{"compound": "KTP-type thallium titanyl phosphate", "method": "LDA", "total (electronic + ionic) dielectric constant": 24.4}
{"compound": "B1 strontia", "observed": "static permittivity 13.3 (273 K, dielectric measurement at 2 MHz)", "method": "B3LYP", "total (electronic + ionic) dielectric constant": 17.9}
{"compound": "Ba2TbNbO6", "space_group": "I4/m", "observed": "Ba(Tb0.5Nb0.5)O3 (alloy, perovskite): static permittivity 39 (ceramic, at microwave frequencies)", "method": "r²SCAN", "total (electronic + ionic) dielectric constant": 44.3}
{"compound": "ferroelectric LiNbO3", "space_group": "R3c", "observed": "static permittivity 28 (single crystal, along polar axis)", "method": "r²SCAN", "total (electronic + ionic) dielectric constant": 34.4}
{"compound": "nantokite (cuprous chloride)", "observed": "static permittivity 7.5 (cubic -43m, single crystal)", "method": "BLYP", "total (electronic + ionic) dielectric constant": 12.6}
{"compound": "sphalerite-type cadmium(II) telluride", "observed": "static permittivity 10.2 (zincblende, 300 K)", "method": "r2SCAN+D3", "total (electronic + ionic) dielectric constant": 10.5}
{"compound": "Sr2CuO2Cl2", "space_group": "I4/mmm", "observed": "static permittivity 8.3 (quoted experimental value)", "method": "r2SCAN+D4, with HSE06's ε∞", "total (electronic + ionic) dielectric constant": 9.4}
{"compound": "PbF2", "space_group": "Fm-3m", "observed": "static permittivity 29 (fluorite, single crystal, 298 K)", "method": "revPBE", "total (electronic + ionic) dielectric constant": 51.5}
{"compound": "wolframite-type manganese(II) molybdate", "space_group": "P2/c", "observed": "MnMoO4 (C2/m): static permittivity 8.5 (ceramic, microwave frequency)", "method": "GGA-PBEsol", "total (electronic + ionic) dielectric constant": 35.0}
{"compound": "chalcopyrite copper gallium disulfide", "space_group": "I-42d", "observed": "static permittivity 7.6", "method": "B3LYP", "total (electronic + ionic) dielectric constant": 9.3}
{"compound": "BaHo2ZnO5", "space_group": "Pnma", "observed": "static permittivity 17.2 (ceramic, at 9.8 GHz)", "method": "r²SCAN", "total (electronic + ionic) dielectric constant": 18.6}
{"compound": "cobalt(II) niobate", "space_group": "Pbcn", "observed": "static permittivity 21.4 (298 K, component 22, at 5-500 kHz)", "method": "BLYP", "total (electronic + ionic) dielectric constant": 32.4}
{"compound": "naquite (iron monosilicide)", "observed": "static permittivity 300 (single crystal, 20 K, infrared reflectivity with Kramers-Kronig analysis)", "method": "r2SCAN+D4, with PBEsol+U's ε∞", "total (electronic + ionic) dielectric constant": 56.6}
{"compound": "BaY2ZnO5", "space_group": "Pnma", "observed": "static permittivity 15.4 (ceramic, microwave frequency)", "method": "revPBE+D3", "total (electronic + ionic) dielectric constant": 21.2}
{"compound": "alpha-gallium(II) telluride", "observed": "static permittivity 9.66 (monoclinic, in the basal plane)", "method": "GGA-PBEsol", "total (electronic + ionic) dielectric constant": 12.9}
{"compound": "rock-salt PbTe", "space_group": "Fm-3m", "observed": "static permittivity 400 (Lyddane-Sachs-Teller relation with measured phonon frequencies)", "method": "HSE06+D3", "total (electronic + ionic) dielectric constant": 180.0}